Formula	Symmetry	System	Functional	Remark	Result	lab value
Ga3Al2Bi3Sb2	C2	biaxial ε∥ = +1.6%, (001) plane	GGA-PBEsol	-	atomic volume 31.1 A^3/atom	-
Al2InP3	P6322	-3.6% biaxial strain in the (10-10) plane	LDA	doubtful	lowest zone-centre optic mode frequency (negative when imaginary) -25.38 cm⁻¹	-
Sr4Rh4PbSi3	I4mm	-	GGA-PBEsol	without LO-TO splitting	highest phonon wavenumber at q = 0 (without LO–TO splitting) 354 cm⁻¹	-
alpha-TeO2	P4_12_12	uniaxial [100] strain of +1.2%	r²SCAN	-	atomic volume 15.1 A^3/atom	unstrained TeO2 (P41212): volume 14.70 Å³/atom (diffraction)
NaRuF6	P312	-	SevenNet-0 (machine-learned potential)	-	bulk modulus 13 GPa	-
RaBaSe2	R-3m	cell parameters taken from RaSrSe2	GGA-PBEsol	-	lowest zone-centre optic mode frequency (negative when imaginary) 74.05 cm⁻¹	-
CaInAl	P-62m	-	PET-OMat-S (machine-learned potential)	without LO-TO splitting	highest phonon wavenumber at q = 0 (without LO–TO splitting) 243 cm⁻¹	-
Ag2HgGeTe4	I-4	biaxial ε∥ = -0.75%, (001) plane	r²SCAN	-	perpendicular strain ε⊥ along the (001) normal 1.056 %	-
Hf4ZnCu	P4/mmm	-	r²SCAN	-	density 12.26 g/cm³; ⟨dNN⟩ 2.863 Å; lattice parameter along the a axis 3.185 Å; lattice parameter c 11.26 Å; average distance from the Zn site to its 12 nearest neighbors 2.987 Å	-
SrFe2Sb2	P-3m1	-	HSE12s	doubtful: it relaxed to a cell whose proportions differ from the given one's by over 8%	lowest zone-centre optic mode frequency (negative when imaginary) -192.2 cm⁻¹	-
BeCd2O3	Imm2	-0.8% biaxial strain in the (001) plane	r²SCAN	-	atomic volume 12.3 A^3/atom	-
Zr3TiP2Te4	Pm	cell parameters taken from Zr3TiP2Se4	rVV10	without LO-TO splitting	highest phonon wavenumber at q = 0 (without LO–TO splitting) 394 cm⁻¹	-
BeAg2I3Br	Cm	-	SevenNet-l3i5 (machine-learned potential)	-	E_form -0.57 eV atom⁻¹	-
Ti4C2SbP	P-6m2	-	optB88-vdW	-	atomic volume 13.9 A^3/atom	-
MgAg2GeSe4	I-4	-	M06-SX	-	computed minimum vertical band gap 1.792 eV	-
BaCuSi	P-6m2	-	HSE12	-	computed band-gap energy 0.00 eV	-